Measurements on FeTiO3 (R-3) find a volume of 10.53 Å³/atom (diffraction). With r2SCAN+U, we obtain for perovskite FeTiO3 an average volume per atom of 10 Å³/atom.
With vdW-DF3-opt2, we obtain for Cd1 H6 Ir1 K1 (space group F-43m, #216) an average volume per atom of 11 Å³/atom.
With r2SCAN+rVV10, we obtain for As1 Hg2 I2 Li1 (space group I-42d, #122) an average volume per atom of 32 Å³/atom.
With r²SCAN, we obtain for Ge1 Li1 Pd1 Ru1 (space group Pnma, #62) an average volume per atom of 13 Å³/atom.
Calculations on CaThH4 (space group P4/mmm) with r²SCAN yield an average volume per atom of 13 Å³/atom.
Calculations on Ag1 Mg1 Pd2 (space group Fm-3m, #225) with r²SCAN yield an average volume per atom of 16 Å³/atom.
Calculations on Cl6 Cs2 Fe1 Li1 (space group Fm-3m, #225) with r2SCAN+rVV10 yield an average volume per atom of 25 Å³/atom.
With r²SCAN, we obtain for Ca1 Pd1 Zn1 (space group Pnma, #62) an average volume per atom of 20 Å³/atom.
With r²SCAN, we obtain for B1 Be1 P1 V2 (space group P-6m2, #187) an average volume per atom of 10 Å³/atom.
Calculations on Cu1 Ga2 Zr1 (space group P4/mmm, #123) with r²SCAN yield an average volume per atom of 16 Å³/atom.
Calculations on Rb2(IO3)(NO3) (space group Cm) with r2SCAN+rVV10 yield an average volume per atom of 17 Å³/atom.
When Li1 Rb1 S1 (P4/nmm) is measured, the volume is 23.67 Å³/atom (diffraction). Calculations on Li1 Rb1 S1 (space group P4/nmm, #129) with r2SCAN+rVV10 yield an average volume per atom of 23 Å³/atom.
With r²SCAN, we obtain for B2 Ir2 Nb1 (space group P31, #144) an average volume per atom of 12 Å³/atom.
With r²SCAN, we obtain for B8 F2 Nb5 (space group P-3m1, #164) an average volume per atom of 10 Å³/atom.
Calculations on C1 Sb3 Zr5 (space group P63/mcm, #193) with r²SCAN yield an average volume per atom of 20 Å³/atom.
When Ga4 Ti5 (P63/mcm) is measured, the volume is 16.21 Å³/atom (diffraction). Calculations on Ga4 Ti5 (space group P63/mcm, #193) with r²SCAN yield an average volume per atom of 16 Å³/atom.
With r²SCAN, we obtain for Ca1 H3 Ra1 (space group Pm-3m, #221) an average volume per atom of 18 Å³/atom.
As measured, InSb (F-43m) has a volume of 34.12 Å³/atom (diffraction). With r2SCAN+rVV10, we obtain for rocksalt InSb an average volume per atom of 28 Å³/atom.
Calculations on In2 Mg3 N4 (space group P-3m1, #164) with r²SCAN yield an average volume per atom of 13 Å³/atom.
Calculations on Ag4 Ba1 Te3 (space group R-3m, #166) with r2SCAN+rVV10 yield an average volume per atom of 28 Å³/atom.
With r2SCAN+rVV10, we obtain for In10 Rb3 (space group I4/mmm, #139) an average volume per atom of 33 Å³/atom.
With PBEsol, we obtain for InSn4 (space group Cmmm) an average volume per atom of 27 Å³/atom.
Calculations on Au3 Bi2 Cs1 Na2 (space group P-3m1, #164) with r2SCAN+rVV10 yield an average volume per atom of 34 Å³/atom.
With rev-vdW-DF2, we obtain for Cu3 O4 Sr1 (space group Pmmm, #47) an average volume per atom of 13 Å³/atom.
Calculations on Li1 O4 Sc3 (space group Pm-3m, #221) with PBEsol yield an average volume per atom of 10 Å³/atom.
Calculations on LiMg2TcN4 (space group Pc) with r²SCAN yield an average volume per atom of 12 Å³/atom.
Calculations on Ag2 Y1 (space group I4/mmm, #139) with r²SCAN yield an average volume per atom of 21 Å³/atom.
Calculations on Bi1 Cl6 Cu1 Li2 (space group R3, #146) with r2SCAN+rVV10 yield an average volume per atom of 22 Å³/atom.
Calculations on Ga1 H2 N1 (space group P3m1, #156) with r2SCAN+D4 yield an average volume per atom of 10 Å³/atom.
Calculations on C2 F3 K1 O3 (space group P1, #1) with r²SCAN yield an average volume per atom of 14 Å³/atom.
Calculations on Ba1 Nb1 O6 Rb1 Zr1 (space group F-43m, #216) with r²SCAN yield an average volume per atom of 14 Å³/atom.
In the lab, Cs3Sb2Br9 (P-3m1) shows a volume of 37.80 Å³/atom (diffraction). With r2SCAN+rVV10, we obtain for Cs3Sb2Br9 (space group P-3m1) an average volume per atom of 37 Å³/atom.